DFT results

1. HfNb2CN2 [Immm], on the lattice of HfZr2CN2: PBEsol+DMFT largest paramagnetic-state d-shell local moment at long times 0.033 μB, maximum instantaneous local moment of a d shell 1.637 μB, QP mass enhancement 1.095
2. ordered MgIn<sub>0.5</sub>Ga<sub>0.5</sub> [P4/mmm, tetragonal]: SG4 DOS within ~0.2 eV of E<sub>F</sub> 0.371 states/eV per atom
3. RhAsTe [P2<sub>1</sub>3, cubic], at the lattice parameters of RhAsSe: GGA-PBEsol computed direct gap E<sub>g</sub>,dir 0.866 eV
4. Cu<sub>2</sub>SiS<sub>3</sub> [Cmc2<sub>1</sub>, orthorhombic], +1% axial strain in the [100] direction: r²SCAN computed energy gap 1.56 eV [experiment: unstrained Cu2SiS3 (Cc): band gap = 2.56 eV (powder)]
5. PdAuCoSn2 [P3m1]: MS1 volume 17.7 Å3/atom
6. BaAuAs2 [Cmcm]: MVS DOS within ~0.2 eV of E<sub>F</sub> 0.305 states/eV per atom
7. CuRh<sub>2</sub>Y<sub>2</sub> [Immm, orthorhombic]: GGA-PBEsol volume 18.8 Å3/atom
8. Zn<sub>2</sub>CdS<sub>3</sub> [I-4m2, tetragonal], ε<sub>biax</sub> = +3% in the (001) plane: GW (G0W0 from PBE) computed direct gap E<sub>g</sub>,dir 2.519 eV
9. AlGa<sub>2</sub>PSb<sub>2</sub> [Imm2, orthorhombic]: GGA-PBEsol volume 25.5 Å3/atom
10. BeCsAs [P4/nmm, tetragonal]: GGA-PBEsol (remark: without LO-TO splitting) ω<sub>max</sub>(Γ) 493 cm-1
11. Sr3Ca3Pt3Ag2Au [C2], +2.4% biaxial strain in the (100) plane: r²SCAN wavenumber of the lowest-lying optical phonon at the Brillouin zone centre (negative if imaginary) 48.09 cm-1
12. AgInTeSe [P1]: BEEF-vdW volume 26.5 Å3/atom
13. Ba<sub>3</sub>S<sub>2</sub>Se [P-3m1, trigonal]: GGA-PBEsol harmonic mean of the directional hole effective masses 0.541 m0, G<sub>H</sub> 24.84 GPa, polycrystalline Young's modulus (Hill) 62.82 GPa, second-order elastic constant C<sub>11</sub> 75.58 GPa, second-order elastic constant C<sub>12</sub> 24.76 GPa
14. AlFe<sub>4</sub>VGe<sub>2</sub> [R-3m, rhombohedral]: DFT-LDA computed energy gap 0.00 eV
15. A15 W, uniaxially strained by +1% along [110], zero transverse strain: GFN1-xTB (tight binding) wavenumber of the lowest-lying optical phonon at the Brillouin zone centre (negative if imaginary) 39.91 cm-1
16. AlGaHgSc [Pmmm, orthorhombic]: DFT-LDA volume 17.4 Å3/atom
17. AlGa<sub>3</sub>AsSb<sub>3</sub> [Pmm2, orthorhombic], ε<sub>biax</sub> = +2.4% in the (100) plane: SevenNet-0 (machine-learned potential) strain energy E<sub>s</sub> 7.700 meV/atom, average of the two in-plane principal stresses (tension taken as positive) 1.786 GPa
18. MoV2S6 [R-3], on the lattice of MoSn2S6: vdW-DF-cx DOS within ~0.2 eV of E<sub>F</sub> 0.780 states/eV per atom, spin polarization near the Fermi level 95.41 %, max. atomic spin moment m<sub>s</sub> 1.495 μB
19. SnGa<sub>2</sub>Sr<sub>3</sub>Si [Imm2, orthorhombic]: r²SCAN DOS within ~0.2 eV of E<sub>F</sub> 0.277 states/eV per atom
20. MoSi<sub>2</sub>C<sub>3</sub> [I-4m2, tetragonal]: PBEsol+DMFT largest paramagnetic-state d-shell local moment at long times 0.398 μB, maximum instantaneous local moment of a d shell 1.804 μB, QP mass enhancement 1.298
21. MoN [P6<sub>3</sub>/mmc, hexagonal], under 6 GPa pressure: vdW-DF-C09 DOS within ~0.2 eV of E<sub>F</sub> 0.380 states/eV per atom
22. Al<sub>3</sub>NP<sub>2</sub> [P6<sub>3</sub>mc, hexagonal], under 5 GPa pressure: r²SCAN (remark: without LO-TO splitting) ω<sub>max</sub>(Γ) 782 cm-1
23. GaSc<sub>5</sub>N<sub>6</sub> [P2/m, monoclinic]: GGA-PBEsol Debye characteristic temperature from elastic data 813.3 K
24. Na<sub>2</sub>CsSb [R-3m, rhombohedral]: GGA-PBEsol harmonic mean of the directional hole effective masses 0.206 m0, G<sub>H</sub> 9.10 GPa, polycrystalline Young's modulus (Hill) 21.31 GPa, second-order elastic constant C<sub>11</sub> 42.18 GPa, second-order elastic constant C<sub>12</sub> 9.82 GPa